{"formula": "Ti3Ga", "sg": "I4/mmm", "case": "+2% biaxial strain in the (001) plane", "xc": "PBEsol", "density of states N(E) averaged over approximately EF ± 0.2 eV [states/eV per atom]": 1.007, "avg. Fermi velocity vF [10⁵ m/s]": 2.383, "E_strained − E_unstrained [meV atom⁻¹]": 7.504, "direction-averaged in-plane stress σip (positive for tension) [GPa]": 3.955}
{"formula": "Eu2H3Cl", "sg": "P-3m1, no. 164", "xc": "HISS", "largest on-site spin moment [Bohr magnetons]": 6.812}
{"formula": "Fe3Al", "sg": "Fm-3m", "case": "-3.6% uniaxial strain along [111]", "xc": "HSE06", "remark": "doubtful: the cells may be in different spin or electronic states, so their differences needn't come from the stated change", "volume per atom [Å^3/atom]": 12.7}
{"formula": "Cs3RbF4", "sg": "Im-3m, no. 229", "xc": "SCAN", "volume per atom [Å^3/atom]": 22.7}
{"formula": "GeBi2Te4", "sg": "R3m, no. 160", "case": "R3m ordering, 30% unlike pairs", "xc": "rev-vdW-DF2", "volume per atom [Å^3/atom]": 32.5, "experiment": "GeBi2Te4 (R-3m): volume = 29.61 Å³/atom (diffraction)"}
{"formula": "NiTaNb2W4", "sg": "C2/m", "case": "-1% biaxial strain in the (001) plane", "xc": "r²SCAN", "volume per atom [Å^3/atom]": 15.9}
{"formula": "HfFePd6", "sg": "P4/mmm, no. 123", "xc": "LDA", "net spin moment [μ_B/atom]": 0.55}
{"formula": "InGa7Te2Se6", "sg": "P3m1", "case": "at 6 GPa", "xc": "BEEF-vdW", "volume per atom [Å^3/atom]": 24.5}